Calculated properties

At the DFT-r2SCAN level, KAlTe2 (space group I-42d) shows a computed minimum vertical gap between the valence and conduction bands of 2.74 eV.
At the DFT-HSE06 level, Cu2HgSiTe3Se (space group Cm) shows a computed minimum vertical gap between the valence and conduction bands of 0.81 eV and a bandgap calculated with spin–orbit coupling (SOC) of 0.56 eV.
According to DFT-HSE06, Rb3Mg3CH3Cl8 (space group Pmm2) has a computed minimum vertical gap between the valence and conduction bands of 4.90 eV and a bandgap calculated with spin–orbit coupling (SOC) of 4.63 eV.
At the DFT-HSE06 level, RbClO4 (space group Pnma) shows a computed minimum vertical gap between the valence and conduction bands of 8.02 eV.
According to DFT-HSE06, Na3AuO3 (space group P4_2/mnm) has a computed minimum vertical gap between the valence and conduction bands of 3.72 eV and a bandgap calculated with spin–orbit coupling (SOC) of 3.64 eV.
At the DFT-HSE06 level, palladium dioxide (space group Pnnm) shows a computed minimum vertical gap between the valence and conduction bands of 1.91 eV.
At the DFT-HSE06 level, NaLi2Cu3Zn2Al6S14 (space group C222) shows a computed minimum vertical gap between the valence and conduction bands of 3.15 eV and a mass density of 2.92 g/cm³.
At the DFT-HSE06 level, Bi2In3OF13 (space group P-1) shows a computed minimum vertical gap between the valence and conduction bands of 3.57 eV and a bandgap calculated with spin–orbit coupling (SOC) of 3.41 eV.
Experiment gives GaAlO3 (alloy, R-3c) a band gap of 6.45 eV (film, XPS energy-loss onset). According to DFT-HSE06, GaAlO3 (space group Pna2_1) has a computed minimum vertical gap between the valence and conduction bands of 5.44 eV and a bandgap calculated with spin–orbit coupling (SOC) of 5.44 eV.
At the DFT-r2SCAN level, CaSiP2 (space group Fdd2) shows a computed minimum vertical gap between the valence and conduction bands of 1.68 eV.
In the lab, BaS (NaCl structure, Fm-3m) shows a smallest direct gap of 3.94 eV (2 K, at X). In the lab, BaS (NaCl type, Fm-3m) shows a band gap of 3.81 eV (single crystal, 2 K, indirect, X conduction band to Gamma valence band). At the DFT-HSE06 level, barium sulfide (space group P6_3/mmc) shows a computed minimum vertical gap between the valence and conduction bands of 3.23 eV and a bandgap calculated with spin–orbit coupling (SOC) of 3.06 eV.
According to DFT-HSE06, LuB3C3 (space group P-62m) has a computed minimum vertical gap between the valence and conduction bands of 1.64 eV and a bandgap calculated with spin–orbit coupling (SOC) of 1.05 eV.
In experiments on Bi2Ti2O7 (pyrochlore, Fd-3m), the band gap is 2.8 eV (approximate). According to DFT-HSE06, bismuth pyrotitanate (space group P2_12_12_1) has a computed minimum vertical gap between the valence and conduction bands of 3.72 eV.
According to DFT-HSE06, Na4Cu2Te2S (space group Cmcm) has a computed minimum vertical gap between the valence and conduction bands of 3.07 eV.
According to DFT-HSE06, InSiAsO6 (space group P-31c) has a computed minimum vertical gap between the valence and conduction bands of 4.87 eV and a bandgap calculated with spin–orbit coupling (SOC) of 4.66 eV.
According to DFT-HSE06, HfTi2O6 (space group Pbcn) has a computed minimum vertical gap between the valence and conduction bands of 4.92 eV, a mass density of 6.56 g/cm³ and a ΔE vs. competing phases of 21 meV/atom.